Co2Te2BrCl (Pmm2)
functional: hybrid DFT (HSE06)
calculated band gap: 0.00 eV

Ca2ScGaTe5 (Cmc2_1)
functional: r2SCAN+rVV10
calculated band gap: 0.95 eV

BaEu2(PO4)2 (R-3m)
functional: hybrid DFT (HSE06)
calculated band gap: 3.76 eV

SrGe4O9 (P321)
functional: hybrid DFT (HSE06)
calculated band gap: 5.21 eV

α-BBO (BaB2O4)
functional: hybrid DFT (HSE06)
calculated band gap: 6.19 eV
experimental value: BaB2O4 (R3c): optical gap 6.43 eV

C7H5Cl2NS (P2_1/c)
functional: r2SCAN+rVV10
calculated band gap: 2.93 eV

C15H13NO3 (P-1)
functional: r2SCAN+rVV10
calculated band gap: 2.08 eV

K2UZr2S6 (C2/m)
functional: hybrid DFT (HSE06)
calculated band gap: 0.00 eV

C14H13NOS (P2_1)
functional: hybrid DFT (HSE06)
calculated band gap: 4.25 eV

CmSiBO5 (P3_1)
functional: DFT (r2SCAN)
calculated band gap: 4.36 eV

Na4Ru(NO2)6·H2O (C2/c)
functional: hybrid DFT (HSE06)
calculated band gap: 3.92 eV

Rb2WF6 (P-3m1)
functional: hybrid DFT (HSE06)
calculated band gap: 1.96 eV

P15H (P-1)
functional: hybrid DFT (HSE06)
calculated band gap: 2.12 eV

ordered Cs0.8K0.2Br (I4/mmm)
functional: r2SCAN+rVV10
calculated band gap: 4.78 eV

CaNiF4 (C2/c)
functional: hybrid DFT (HSE06)
calculated band gap: 6.34 eV

Ba2SnBr (C2/m)
functional: hybrid DFT (HSE06)
calculated band gap: 0.00 eV

Na4MnO4 (P-1)
functional: r2SCAN+U
calculated band gap: 1.02 eV

Ti8CoAl2 (Immm)
functional: DFT (r2SCAN)
calculated band gap: 0.00 eV

Rb3K4AgBr8 (C2/m)
functional: r2SCAN+rVV10
calculated band gap: 3.37 eV

C6H14ClNO3Zn (P-1)
functional: hybrid DFT (HSE06)
calculated band gap: 6.54 eV

BaLa2H8 (Immm)
functional: hybrid DFT (HSE06)
calculated band gap: 2.34 eV

NaLuTe2 (R-3m)
functional: hybrid DFT (HSE06)
calculated band gap: 1.88 eV

CsAgSe (Cmcm)
functional: hybrid DFT (HSE06)
calculated band gap: 2.77 eV

C14H11EuN2O11 (P-1)
functional: r2SCAN+rVV10
calculated band gap: 0.64 eV